Compound; Symmetry; System; Method; Remark; Result; experiment
half-Heusler TiNiSn; -; +2.25% biaxial strain in the (001) plane; rev-vdW-DF2; without LO-TO splitting; ω_max(Γ) 240 1/cm; unstrained TiNiSn (F-43m): highest zone-centre phonon = 255 cm⁻¹ (Raman spectroscopy)
Sb2O3; No. 43; -; PBE+D3(BJ); -; "Voigt–Reuss–Hill shear modulus 4.52 GPa; modulus of elasticity (Hill average) 11.80 GPa"; -
CdZn5S3Se3; Cm; -1.5% biaxial strain in the (001) plane; GGA-PBEsol; -; "distance from Zn to its farthest first-shell neighbor 2.456 Å; out-of-plane strain ε_⊥ for the (001) orientation 1.528 %"; -
Al2SeS; No. 187; +1.5% biaxial strain in the (0001) plane; PBE+D3(BJ); -; calculated E_g^dir 2.060 eV; -
CdSn5S6; Pm; -; HSEsol; -; calculated energy gap 0.9 eV; -
CaHfTa2O8; P2; -0.8% uniaxial strain along [001]; PET-OMAD-S (machine-learned potential); -; "energy relative to the unstrained structure 0.456 meV atom⁻¹; σ_uniaxial (tensile > 0) -1.514 GPa"; -
HfMoN; Pm; -; PET-OMat-S (machine-learned potential); -; ΔH_f -0.9 eV per atom; -
Ti2Sn; No. 194; -; MACE-MPA-0 (machine-learned potential); -; average volume per atom 18 Å^3/atom; volume = 17.81 Å³/atom (diffraction)